DFT results

crystal; symmetry; case; method; remark; result; experiment
TiTaRuCo; P4mm; -; PBE; -; "a-axis length 3.080 Å; lattice constant c 6.178 Å; density ρ 11.02 g/cm³; average nearest-neighbour interatomic distance 2.645 Å"; -
rhombohedral Li₂HfWO₆; R3; -4.5% [0001] uniaxial strain; PBE; -; "a-axis length 5.282 Å; lattice constant c 13.31 Å; density ρ 7.312 g/cm³; average nearest-neighbour interatomic distance 1.961 Å; minimum distance from Li to its nearest neighbors 2.012 Å; maximum distance from Li to its first-shell neighbors 2.252 Å"; -
hexagonal Zr₃Mo₂Si₃; P6₃/mcm; -; MACE-MPA-0 (machine-learned potential); -; incompressibility 173 GPa; -
tetragonal HfZr₂TiO₈; P4̄2m; +1.5% [001] uniaxial strain; revTPSS; -; calculated minimum vertical band gap 3.566 eV; -
orthorhombic Hf₃MoN₄; Cmmm; -; PET-OMat-S (machine-learned potential); -; lowest zone-centre optic mode frequency (negative when imaginary) -84.10 1/cm; -
orthorhombic BaPbRu₂O₆; Imm2; -; PBE; -; "N(E) within ~0.2 eV of EF 0.388 states/eV per atom; DOS spin polarization near EF -38.59 %; maximum local spin moment 1.336 μ_B"; -
hcp Pd; P63/mmc; -; PBEsol; doubtful; Fermi velocity averaged over the Fermi surface 2.328 10⁵ m/s; -
cubic CuIn₂O₄; Fd3̄m; -; r2SCAN; -; "N(E) within ~0.4 eV of EF 0.433 states/eV per atom; DOS spin polarization near EF -97.24 %; maximum local spin moment 0.643 μ_B"; -
cubic PtNiSi; F4̄3m; -; PBEsol; without LO-TO splitting; highest-frequency Γ mode without LO–TO splitting 281 1/cm; -
anatase-type SnO₂; -; +1% [001] uniaxial strain; PET-OMat-S (machine-learned potential); -; "strain energy Es 0.507 meV atom⁻¹; uniaxial stress (+ tensile, − compressive) 1.150 GPa"; -
hexagonal V₂WN₃; P6̄2c; -; PET-OMAD-S (machine-learned potential); -; formation enthalpy -1.15 eV/atom; -
monoclinic PdNiSi₂; P2₁/m; +0.75% biaxial strain parallel to (001); PBEsol; -; volume per atom 13.4 A^3/atom; -
monoclinic NbSiC₂; Cm; -; SevenNet-0 (machine-learned potential); -; volume per atom 11.6 A^3/atom; -
rhombohedral InGa₅P₆; R3; -; SevenNet-0 (machine-learned potential); -; lowest zone-centre optic mode frequency (negative when imaginary) 75.09 1/cm; -
D022 VNi₃; -; 8 GPa; PBEsol; -; "N(E) within ~0.2 eV of EF 0.660 states/eV per atom; Fermi velocity averaged over the Fermi surface 2.729 10⁵ m/s"; -
rhombohedral ordered Ge₀.₁₂₅Si₀.₈₇₅; R3m; ε = +3% along [0001], all other strain components zero; PBEsol; -; "reciprocal of the direction-averaged inverse hole effective mass 0.196 m₀; strain energy Es 10.28 meV atom⁻¹; uniaxial stress (+ tensile, − compressive) 5.322 GPa"; -
monoclinic Bi₄NO₄Br; C2/m; -3% [010] uniaxial strain; PBEsol; -; "a-axis length 11.92 Å; b lattice parameter 3.488 Å; lattice constant c 8.635 Å; density ρ 9.334 g/cm³; average nearest-neighbour interatomic distance 2.299 Å; minimum distance from O to its nearest neighbors 2.176 Å"; -
trigonal ZrHf₂C₃; P3̄m1; -; r2SCAN; -; N(E) within ~0.2 eV of EF 0.121 states/eV per atom; -
rhombohedral CdSiPSb; R3m; -; PBEsol; -; "density ρ 4.834 g/cm³; average nearest-neighbour interatomic distance 2.473 Å; a-axis length 4.029 Å; lattice constant c 21.49 Å; ⟨d⟩ from the Si site to its 4 NNs 2.450 Å"; -
MoS₂; -; free-standing 2D crystal; PBEsol; -; EA 4.11 eV; -
orthorhombic LuInO₃; Pnma; -; HSE03; -; calculated minimum vertical band gap 3.724 eV; -
Ge₃SSe₅; -; free-standing 2D crystal, lattice fixed to that of Pt₃SSe₅; PBE; doubtful: the gap is so narrow that the bands may be crossed or inverted; calculated minimum vertical band gap 0.104 eV; -
YSc2GaN4; P4/mmm; -; PBE; -; calculated minimum vertical band gap 0.298 eV; -
monoclinic Pt₃PdGe₂Si₂; Pm; -; PET-MAD-S 1.6 (machine-learned potential); -; volume per atom 15.7 A^3/atom; -
simple cubic Bi; -; -; r2SCAN; -; "a-axis length 3.256 Å; density ρ 10.05 g/cm³; average nearest-neighbour interatomic distance 3.256 Å"; Bi (R-3m): density = 9.78 g/cm³ (printed as specific gravity)
monoclinic SnGeSi₁₀; Cm; +2.4% biaxial strain parallel to (001); PBE0@PBE; -; calculated minimum vertical band gap 1.539 eV; -
fluorite-type Al2Cu; Fm-3m; -; PBEsol; -; "a-axis length 5.738 Å; density ρ 4.131 g/cm³; average nearest-neighbour interatomic distance 2.485 Å"; Al2Cu (khatyrkite, I4/mcm): density = 4.42 g/cm³ (calculated from X-ray cell, natural crystal with minor Zn)
monoclinic CdInS₂Cl; P2/m; -; PBE; -; reciprocal of the direction-averaged inverse hole effective mass 0.928 m₀; -
GeSi5; C2/m; -1.5% uniaxial strain along [001]; SCAN; -; volume per atom 20.2 A^3/atom; -
tetragonal Ba₂TaSnO₆; P4/mmm; -; LDA; -; volume per atom 14.4 A^3/atom; -
trigonal ZrSe₂; P3̄m1; -; PBE+D3(BJ); -; "density ρ 5.676 g/cm³; average nearest-neighbour interatomic distance 2.684 Å; a-axis length 3.736 Å; lattice constant c 6.032 Å; ⟨d⟩ from the Se site to its 3 NNs 2.684 Å"; density = 5.47 g/cm³, a = 3.76, c = 6.15 Å (C6, Zr-rich Zr1+xSe2, x 0.05 to 0.08)
beta-Zr; -; -; PBEsol; -; volume per atom 21.7 A^3/atom; volume = 23.72 Å³/atom (diffraction)